According to PBE+D3(BJ), aluminum has a ν_VRH of 0.320, a speed of sound (longitudinal, polycrystalline) of 6.814 km s⁻¹, a transverse wave speed c_T in a polycrystalline solid of 3.510 km s⁻¹ and a Θ_D (elastic) of 466.9 K. Measurements on it find a Poisson's ratio of 0.35 (polycrystal, 295 K), a longitudinal speed of sound of 6.42 km/s (approximate), a transverse speed of sound of 3.1 km/s (273 K) and a Debye temperature of 390 K (fcc, calorimetric). At the GGA-PBE level, a neutral P vacancy (V_P) in rhombohedral InGaPAs in R3m (28 atoms/cell) shows a calculated maximum gap around the Fermi energy of 0.706 eV and a calculated gap between the highest occupied and lowest unoccupied levels of 0.000 eV.